DFT results

formula & space group & case & theory & remark & result & lab value \\
\hline
trigonal TiSi$_{2}$C$_{3}$ & No. 156 & uniaxial [0001] strain of -1% & r²SCAN & - & strain energy 1.493 meV atom⁻¹; σ (uniaxial, tension positive) -4.169 GPa & - \\
trigonal ordered PbSi$_{0.5}$Ge$_{0.5}$C & No. 156 & - & HSE & - & computed VBM–CBM gap 0.0 eV & - \\
KCuH2 & I-42d & - & HSE12+SOC & - & V/N 14 Å^3/atom & - \\
NaKO & R3m & - & GGA-PBEsol & - & static relative permittivity 7 & - \\
orthorhombic MnCoPtNi intermetallic & No. 47 & ε$_{biax}$ = -0.75% in the (001) plane & GGA-PBEsol & - & total magnetic moment per atom 1.1 μB per atom & - \\
rhombohedral NaSr$_{2}$O$_{6}$I & No. 148 & - & SevenNet-l3i5+D3(BJ) (machine-learned potential) & without LO-TO splitting & maximum zone-center phonon frequency (no LO-TO splitting) 696 cm-1 & NaSr2O6I (P21/c): highest zone-centre phonon 725 cm⁻¹ (powder, Raman spectroscopy) \\
rhombohedral ScSbO$_{3}$ & No. 160 & - & GGA-PBEsol & - & m$_{h}$* (harmonic average over directions) 1.667 m_0; isotropic shear modulus μ (Hill approximation) 34.28 GPa; Hill-averaged Young's modulus 90.84 GPa; stiffness matrix element C11 178.8 GPa; stiffness matrix element C12 94.02 GPa & - \\
CsRbH4N2 & Pm & +3% biaxial strain in the (001) plane & r²SCAN & - & mean electronic dielectric constant ε$_{∞}$ 2.612; static refractive index n(0) averaged over directions 1.616 & - \\
InAlPSb & R3m & on the lattice of GaAlPSb & HSE & - & computed VBM–CBM gap 0.3 eV & - \\
orthorhombic VAl intermetallic & No. 63 & - & GGA-PBEsol & without LO-TO splitting & maximum zone-center phonon frequency (no LO-TO splitting) 432 cm-1 & - \\
tetragonal AgCuHgSnTe$_{4}$ & No. 82 & at 8 gigapascals & GGA-PBEsol & - & V/N 28 Å^3/atom & - \\
h-boron nitride & No. 194 & uniaxial [1$\bar{1}$00] strain of +1.2% & PBEsol on HSE06 bands+SOC & - & 300 K electron mobility averaged over x, y and z 50.41 cm²/Vs; electron mobility μ$_{e}$ in the loading direction at T = 300 K 112.8 cm²/Vs; mean electron mobility transverse to the applied stress at 300 K 19.21 cm²/Vs; 300 K hole mobility μ$_{p}$, avg. over crystal directions 90.61 cm²/Vs; longitudinal hole mobility μ$_{h}$ (along the stress, T = 300 K) 105.3 cm²/Vs; average hole mobility perpendicular to the stress at 300 K 83.26 cm²/Vs & unstrained BN (hexagonal (h-BN), P63/mmc): hole mobility 20 cm²/(V s); unstrained BN (hexagonal, P63/mmc): electron mobility 50 cm²/(V s) \\